Calculated properties

As measured, La2MgTiO6 (P21/c) has a volume of 12.10 Å³/atom (diffraction).
Q: What does DFT-r2SCAN give for double perovskite lanthanum magnesium titanate?
A: The atomic volume is 12 Å3/atom.

Task: estimate the vdW-DF3-opt2 result for Ti2NCl2 (P-3m1).
Answer: atomic volume 15 Å3/atom

Task: estimate the r2SCAN+rVV10 result for CuCdAlTe3 (Cm).
Answer: atomic volume 29 Å3/atom

Task: estimate the DFT-r2SCAN result for NiZnGa (P4_2/mmc).
Answer: atomic volume 15 Å3/atom

Q: What does DFT-r2SCAN give for Nb2Te2Se (P21/m)?
A: The atomic volume is 24 Å3/atom.

Task: estimate the DFT-r2SCAN result for MgPd2Si (Cmcm).
Answer: atomic volume 15 Å3/atom

Q: What does r2SCANh give for ZnAlPS (R3m)?
A: The atomic volume is 20 Å3/atom.

Measurements on KCdGeAs2 (P-1) find a volume of 26.13 Å³/atom (173 K, diffraction).
Q: What does r2SCAN+rVV10 give for KCdGeAs2 (P-1)?
A: The atomic volume is 26 Å3/atom.

Q: What does r2SCAN+rVV10 give for Mg7Au2In (I4/mmm)?
A: The atomic volume is 22 Å3/atom.

Q: What does DFT-r2SCAN give for PrSbTe (P4/nmm)?
A: The atomic volume is 31 Å3/atom.

Task: estimate the DFT-r2SCAN result for Ni5Zn2Sb (I4/mmm).
Answer: atomic volume 12 Å3/atom

Q: What does DFT-HSE06 give for AlSbO3 (Pcca)?
A: The atomic volume is 13 Å3/atom.

In the lab, Cd2SnO4 (Pbam) shows a volume of 12.51 Å³/atom (diffraction).
Task: estimate the DFT-HSE06 result for inverse spinel Cd2SnO4 (Imma).
Answer: atomic volume 14 Å3/atom

Task: estimate the DFT-r2SCAN result for LiMgAg4 (C2/m).
Answer: atomic volume 17 Å3/atom

Task: estimate the DFT-r2SCAN result for LiCoSbO4 (Imma).
Answer: atomic volume 11 Å3/atom

In the lab, Th7Rh3 (P63mc) shows a volume of 27.40 Å³/atom (diffraction).
Q: What does DFT-r2SCAN give for Th7Rh3 (P6_3mc)?
A: The atomic volume is 27 Å3/atom.